First-principles data

- magnesium tin nitride MgSnN2 [P-6m2]: PBE+D3(BJ) (remark: doubtful) density of states within about 0.2 eV of the Fermi energy 0.037 states/eV per atom
- α-ZrSi: PBE cell volume per atom 18 A^3/atom; vs expt.: volume 17.41 Å³/atom (diffraction)
- HfPtS4 [P2/m]: r²SCAN+D3(BJ) shortest center-to-vertex distance in the Hf coordination polyhedron 2.527 Å, longest center-to-vertex distance in the Hf coordination polyhedron 2.531 Å
- Zn2SnHfO6 [R3]: MACE-MPA-0 (machine-learned potential) (remark: without LO-TO splitting) highest Γ-point phonon frequency 704 cm-1
- ε-FeSi, uniaxial strain ε = -0.8% along [111]: GW (G0W0@PBEsol) (remark: doubtful: the gap is so narrow that the bands may be crossed or inverted) computed lowest direct bandgap 0.139 eV; vs expt.: unstrained FeSi (cubic FeSi (B20), P213): smallest direct gap 0.07 eV (single crystal, 7 K, spectroscopic ellipsometry)
- intermetallic MnLi [Pm-3m]: PBEsol (remark: not the ground state) computed band gap E_g 0.0 eV
- intermetallic Be5Pd [F-43m], -0.5% (110) biaxial strain: PET-OMat-S (machine-learned potential) cell volume per atom 9 A^3/atom
- lithium tantalum selenide Li5TaSe5 [C2/m]: MACE-MPA-0 (machine-learned potential) cell volume per atom 21 A^3/atom
- intermetallic MoSn2 [P6222], +0.8% (0001) biaxial strain: SevenNet-l3i5 (machine-learned potential) (remark: doubtful: it relaxed to a cell whose proportions differ from the given one's by over 8%) elastic strain energy 0.418 meV/atom, mean in-plane stress σ_∥ (positive = tensile) 0.396 GPa
- HfGeO4 [Cmmm]: SevenNet-0 (machine-learned potential) (remark: without LO-TO splitting) highest Γ-point phonon frequency 767 cm-1
- intermetallic Pd2InSn [P4/mmm]: PBE (remark: doubtful) density of states within about 0.2 eV of the Fermi energy 0.317 states/eV per atom
- Sc2Y2BN5 [I4/mmm]: PBEsol computed band gap E_g 0.0 eV